[GGA-PBEsol] diamond (C): cell volume per atom = 5.6 Å3/atom; vs experimental value: volume = 5.67 Å³/atom (293 K, diffraction)
[GGA-PBE] TaNbW2 (space group F-43m), at 6 GPa: cell volume per atom = 16.5 Å3/atom
[GGA-PBEsol] Si2C3 (space group R3m): cell volume per atom = 9.3 Å3/atom
[GFN1-xTB (tight binding)] Al4P3N (space group P-43m): cell volume per atom = 19.2 Å3/atom
[GGA-PBEsol] LiFe2ZnAs2 (space group P4mm), +2% axial strain in the [001] direction: cell volume per atom = 14.0 Å3/atom
[r²SCAN+rVV10] GeGa2Te4 (space group R3m): cell volume per atom = 27.0 Å3/atom
[PET-MAD-S 1.6 (machine-learned potential)] TiTa2AlC2 (space group P3m1): cell volume per atom = 13.0 Å3/atom
[optB88-vdW] IrCoSi4 (space group R-3m), at 1.5 GPa: cell volume per atom = 14.2 Å3/atom
[r²SCAN] Pt2GeSi (space group P4/mmm), at 2 GPa: cell volume per atom = 15.4 Å3/atom
[GGA-PBE] TiAl3-type NbGa3: cell volume per atom = 16.1 Å3/atom; vs experimental value: volume = 15.65 Å³/atom (293 K, diffraction)
[GGA-PBE] SnSi3 (space group Fmm2): cell volume per atom = 25.2 Å3/atom
[GGA-PBEsol] ZrVTe8 (space group P422): cell volume per atom = 28.5 Å3/atom
[PET-OMAD-S (machine-learned potential)] MoN (space group P63/mmc), biaxial ε∥ = -0.8%, (0001) plane: cell volume per atom = 9.7 Å3/atom; vs experimental value: unstrained MoN (P63mc): volume = 10.01 Å³/atom (diffraction)
[r²SCAN] ordered Cd0.125Zn0.875O (space group Amm2): cell volume per atom = 12.3 Å3/atom
[rev-vdW-DF2] Zr3S2Se2Te2 (space group C2/m): cell volume per atom = 26.7 Å3/atom
[GGA-PBEsol] Cu2MnSn (space group Ama2) (remark: not the ground state): cell volume per atom = 14.0 Å3/atom; vs experimental value: Cu2MnSn (Fm-3m): volume = 14.72 Å³/atom (diffraction)
[rev-vdW-DF2] BP (space group P-6m2): cell volume per atom = 15.9 Å3/atom; vs experimental value: BP (F-43m): volume = 11.68 Å³/atom (diffraction)
[r²SCAN] ordered KTa0.5Nb0.5O3 (space group Pm), biaxial ε∥ = -1.5%, (001) plane: cell volume per atom = 12.7 Å3/atom
[PET-OMat-S (machine-learned potential)] L12 TiPd3: cell volume per atom = 15.1 Å3/atom; vs experimental value: volume = 13.94 Å³/atom (diffraction)
[GGA-PBE] LuCr5Al7 (space group Imm2): cell volume per atom = 14.9 Å3/atom
[PBE+D3(BJ)] MoSSe (space group P-6m2), biaxial ε∥ = +1.6%, (0001) plane: cell volume per atom = 18.9 Å3/atom
[PBE+D4] In3Au5O4 (space group C2/m): cell volume per atom = 19.7 Å3/atom
[GGA-PBEsol] Al4P3As (space group Cm): cell volume per atom = 21.0 Å3/atom
[MACE-MPA-0 (machine-learned potential)] tetragonal BaNi2As2 (space group I4/mmm), -1% axial strain in the [001] direction: cell volume per atom = 20.1 Å3/atom